crystal; symmetry; functional; result; expt.
BGaPt3; P2_1/m; r2SCAN meta-GGA; E_f -0.36 eV/atom; -
In5IrLa3; P-62m; r2SCAN meta-GGA; "elastic shear modulus 38.2 GPa; E-modulus 95.7 GPa; Poisson's ratio (μ) 0.25; ρ_calc 8.14 g/cm³; inverse volume compressibility 64.7 GPa; universal anisotropy index (5G_V/GR + KV/KR − 6) 0.26"; -
Ru4ZnZr3; P4/mmm; r2SCAN meta-GGA; "ε2^inter(3 eV) 21; ε2^inter(5 eV) 13"; -
Fe3PtTa2; P6_3/mmc; r2SCAN meta-GGA; ρλ along the worst axis 23.1 ×10⁻¹⁶ Ω m²; -
Cl4GaTl; Pnma; r²SCAN+rVV10; "conduction-band density-of-states effective mass 1.9 mₑ; effective density of states for electrons at T = 300 K 6.6e+19 cm⁻³; energy separation between the two lowest conduction bands 0.00 eV; mh* 2.9 mₑ; hole density-of-states effective mass 5.3 mₑ; hole effective density of states (Nv) at 300 K 3e+20 cm⁻³"; -
Ag2Cl6LaTl; R3; r²SCAN+rVV10; "principal component of the electric field gradient at the thallium site 6.32 ×10²¹ V/m²; Tl quadrupolar asymmetry parameter ηQ 0.00; principal component of the electric field gradient at the lanthanum site 2.01 ×10²¹ V/m²; La quadrupolar asymmetry parameter ηQ 0.00; magnitude of e²qQ/h at the La site 10.0 MHz; highest La NQR frequency 2.15 MHz"; -
BaSb2O6; P-31m; r²SCAN shifted to the HSE06 gap; "long-wavelength limit of the optical refractive index n∞ 1.79; ion-clamped dielectric constant 3.19; refractive index n (λ = 589 nm) 1.81; birefringence Δn at long wavelengths 0.028; refractive-index anisotropy at 589 nm 0.030; Abbe number Vd 45"; -
BaO5V2; Pmmn; r²SCAN+U; "stiffness coefficient c44 35.3 GPa; stiffness coefficient c55 55.2 GPa; stiffness coefficient c66 76.0 GPa"; -
F12Rb2RuZn3; R-3m; r2SCAN meta-GGA; "energy separation to the next valence band of the same spin 0.33 eV; energy separation between the spin-up and spin-down valence-band maxima 0.41 eV"; -
AcHS; P6_3/mmc; r2SCAN meta-GGA; "me* in the ab plane 0.43 mₑ; electron effective mass along the c axis 0.42 mₑ"; -
triclinic CuO4W; -; HSE06 hybrid DFT; "calculated Eg^dir 3.59 eV; bandgap calculated with spin–orbit coupling (SOC) 3.50 eV"; band gap = 2.3 eV (triclinic, wolframite-related, 300 K, optical absorption)
Ba2Ir2Sn2B; C2/m; r2SCAN meta-GGA; "principal component of the electric field gradient at the barium site 5.11 ×10²¹ V/m²; Ba quadrupolar asymmetry parameter ηQ 0.23; magnitude of e²qQ/h at the Ba site 29.1 MHz; highest Ba NQR frequency 14.7 MHz; principal component of the electric field gradient at the tin site 15.5 ×10²¹ V/m²; Sn quadrupolar asymmetry parameter ηQ 0.55"; -
Cs3HSe; Pmmn; r²SCAN+rVV10; "mh* along b 3.9 mₑ; hole effective mass along a 4.8 mₑ; hole effective mass along c 7.6 mₑ"; -
Cr3NaSe3; P6_3/m; r²SCAN shifted to the HSE06 gap; "calculated blueshift of the absorption onset from the bandgap 0.01 eV; photon energy at which the direct absorption coefficient reaches 10 μm⁻¹ 1.72 eV; α_dir(589 nm) 15 per μm; limiting efficiency of a 0.5-micrometre-thick solar cell based on the direct absorption spectrum 31.2 %"; -
Ag3Mo2O8; Cmce; HSE06 hybrid DFT; largest sphere-integrated Ag moment magnitude 0.28 Bohr magnetons; -
FeIr3; P4/mmm; r2SCAN meta-GGA; "σ_abs/V for a small spherical nanoparticle in water at λ = 400–700 nm 7.7 μm²/μm³; σ_abs/V for a small spherical nanoparticle in water at λ = 700–1350 nm 2.2 μm²/μm³"; -
YSc3Pt4; P4/mmm; r2SCAN meta-GGA; "average Bader charge of Y 1.75 e; average Bader charge of Sc 1.68 e; average Bader charge of Pt -1.70 e"; -
PrNi2P2; I4/mmm; r2SCAN meta-GGA; "stiffness coefficient c11 267 GPa; stiffness coefficient c12 72.0 GPa; stiffness coefficient c13 87.9 GPa; stiffness coefficient c33 166 GPa; stiffness coefficient c44 109 GPa; stiffness coefficient c66 69.7 GPa"; -
Al15Cu4GaLa5; I4mm; r2SCAN meta-GGA; "hyperbolic window width 0.00 eV; mean interband ε″ (800–2500 nm) 47"; -
FeNi2; Cmcm; r2SCAN meta-GGA; "principal component of the electric field gradient at the iron site -0.95 ×10²¹ V/m²; Fe quadrupolar asymmetry parameter ηQ 0.83"; -
AgCrS4Ta; Imma; r2SCAN meta-GGA; DOS at EF 0.36 per eV per atom; -
ZnGa2AlAs4; I-42m; r2SCAN meta-GGA; "3d orbital population per Zn atom (occupied states) 10; EF-referenced center of mass of the occupied Zn 3d partial DOS -6.53 eV; 4s orbital population per Ga atom (occupied states) 1.1; EF-referenced center of mass of the occupied Ga 4s partial DOS -6.57 eV; 4p orbital population per Ga atom (occupied states) 1.8; 3p orbital population per Al atom (occupied states) 1.8"; -
F7Rb3Th; Cm; r²SCAN shifted to the HSE06 gap; "photon energy at which the direct absorption coefficient reaches 1 μm⁻¹ 8.30 eV; calculated blueshift of the absorption onset from the bandgap 0.28 eV; photon energy at which the direct absorption coefficient reaches 10 μm⁻¹ 9.30 eV; α_dir(589 nm) 0.00 per μm; limiting efficiency of a 0.5-micrometre-thick solar cell based on the direct absorption spectrum 0.0 %"; -
YCo2RuC; P4/mmm; r2SCAN meta-GGA; E_f -0.10 eV/atom; -